Calculated properties

Task: estimate the DFT-PBEsol result for monoclinic Pb₅C₄Ge [Cm].
Answer: enthalpy of formation 1.29 eV per atom

Task: estimate the DFT-PBEsol result for rhombohedral CuBa₂O₂I [R3̄m].
Answer: static k value 8.8

Task: estimate the DFT-HSE06 result for triclinic TeSe₃O [P1] (biaxial ε∥ = -2%, (010) plane).
Answer: a-axis length 4.409 Å, lattice constant b 6.536 Å, length of lattice vector c 10.24 Å, theoretical density 4.429 g cm⁻³, mean nearest-neighbor separation 2.165 Å and smallest first-neighbour distance of tellurium 1.830 Å

Task: estimate the DFT-HSE06 result for trigonal CuIrLaCa [P3m1] (remark: without LO-TO splitting).
Answer: ω_max(Γ) 197 cm^-1

Task: estimate the rSCAN result for K2SnNbO6 [Fm-3m].
Answer: density of states within about 0.2 eV of the Fermi energy 0.503 states/eV per atom

Task: estimate the DFT (LDA) result for monoclinic Sb₄SeTe₅ [C2/m].
Answer: theoretical energy band gap 0.00 eV

Q: What does DFT-r2SCAN give for trigonal Zn₂CdSeTe₂ [P3m1]?
A: The CBM effective mass is 0.11 m₀.

Task: estimate the SevenNet-0 (machine-learned potential) result for hexagonal Ag₃Au₂Mg₃ [P6̄2m].
Answer: lowest ω_opt(Γ) (< 0 if imaginary) 46.45 cm^-1

Task: estimate the SevenNet-l3i5 (machine-learned potential) result for Sc2Cd [P63/mmc].
Answer: lowest ω_opt(Γ) (< 0 if imaginary) 50.85 cm^-1

Experimentally, AgKSe (P4/nmm) has a volume of 25.84 Å³/atom (diffraction).
Task: estimate the DFT-r2SCAN result for hexagonal AgKSe [P6₃/mmc].
Answer: volume 27.3 Å^3/atom

Task: estimate the DFT-r2SCAN result for orthorhombic Sb₃GaN₂As₂ [Cmm2] (keeping the In₃GaN₂As₂ lattice) (remark: without LO-TO splitting).
Answer: ω_max(Γ) 625 cm^-1

Q: What does SevenNet-l3i5 (machine-learned potential) give for monoclinic Rh₃NiMg₈ [C2/m]?
A: The volume is 17.0 Å^3/atom.

Task: estimate the PBEsol+DMFT result for trigonal Mn₂BaP₂ [P3̄m1].
Answer: highest long-lived on-site d-electron moment in the paramagnetic (PM) phase 2.040 μB and max. instantaneous d moment 2.691 μB

Task: estimate the DFT-PBEsol result for Heusler AlCo₂Nb [Fm3̄m] (biaxial ε∥ = +1.6%, (001) plane) (remark: without LO-TO splitting).
Answer: ω_max(Γ) 330 cm^-1

Task: estimate the DFT-r2SCAN result for monoclinic Al₂Na₂SSe₃ [C2] (keeping the Ag₂Al₂SSe₃ lattice).
Answer: static k value 6.1

Q: What does r²SCAN+D3(BJ) give for cubic Sr₃GeO [Pm3̄m] (keeping the Ca₃GeO lattice)?
A: The theoretical energy band gap is 0.00 eV.

Q: What does r²SCAN+rVV10 give for cubic SnCuRhMg [F4̄3m]?
A: The volume is 15.5 Å^3/atom.

Task: estimate the revTPSS result for hexagonal Hf₂Se [P6₃/mmc].
Answer: volume 20.4 Å^3/atom

Q: What does SCAN give for cubic ZnNiAuHf [F4̄3m]?
A: The volume is 15.2 Å^3/atom.

Q: What does DFT-PBEsol give for LiIrS2 [P-3m1]?
A: The B0 is 81 GPa.

Task: estimate the PET-MAD-S 1.6 (machine-learned potential) result for PdPb2 [I4/mcm].
Answer: enthalpy of formation -0.23 eV per atom

Task: estimate the r²SCAN+SOC result for tetragonal ZnSr₂Ba [I4/mmm].
Answer: density of states within about 0.4 eV of the Fermi energy 0.969 states/eV per atom and ΔE_mix vs. P4/mmm Sr₃Zn and P4/mmm Ba₃Zn -8.975 meV per atom

Task: estimate the r²SCAN+rVV10 result for Sn3O4 [P21/c] (+2% uniaxial strain along [001], other dimensions held).
Answer: theoretical lowest direct band-gap energy E_dir 2.297 eV

Task: estimate the DFT-HSE06 result for monoclinic PbSnGe₄S₂Te₄ [Cm] (biaxial ε∥ = +3%, (001) plane).
Answer: theoretical lowest direct band-gap energy E_dir 0.914 eV, energy difference ΔE with respect to the unstrained lattice 7.501 meV per atom and mean in-plane stress σ∥ (positive = tensile) 1.401 GPa

Task: estimate the DFT-HSE06 result for triclinic LiS [P1̄].
Answer: theoretical energy band gap 2.68 eV

Q: What does DFT (LDA) give for luzonite-type Ga₃InN₄?
A: The ΔE_mix vs. F4̄3m GaN and F4̄3m InN is 31.17 meV per atom.

Task: estimate the SG4 result for hexagonal InCuBa [P6̄m2].
Answer: density of states within about 0.2 eV of the Fermi energy 0.695 states/eV per atom, average vF 5.105 10⁵ m/s, unscreened plasma energy averaged over polarisation directions 4.640 eV, free-carrier plasma energy in the ab plane 4.782 eV, c-axis unscreened plasma energy 4.342 eV and ⟨ρλ⟩ (orientational average) 14.72 10⁻¹⁶ Ω m²

Task: estimate the PET-OMat-S (machine-learned potential) result for trigonal Al₅GaN₆ [P3m1] (-2% [0001] uniaxial strain).
Answer: volume 10.7 Å^3/atom

Q: What does DFT-r2SCAN give for trigonal Y₃C₂ [P3̄m1]?
A: The a-axis length is 3.634 Å, the length of lattice vector c is 9.306 Å, the theoretical density is 4.535 g cm⁻³ and the mean nearest-neighbor separation is 2.436 Å.

Q: What does DFT-r2SCAN give for tetragonal In₅CoLu [P4/mmm]?
A: The theoretical energy band gap is 0.00 eV.

Task: estimate the PBEsol+D3(BJ)-ATM result for Rb2Mg2H4ClF [I4/mmm].
Answer: CBM effective mass 0.38 m₀

Task: estimate the DFT-r2SCAN result for rhombohedral Al₂Ga₂Sc₃N₇ [R3̄m] (keeping the Sc₃In₂Al₂N₇ lattice).
Answer: lowest ω_opt(Γ) (< 0 if imaginary) -122.8 cm^-1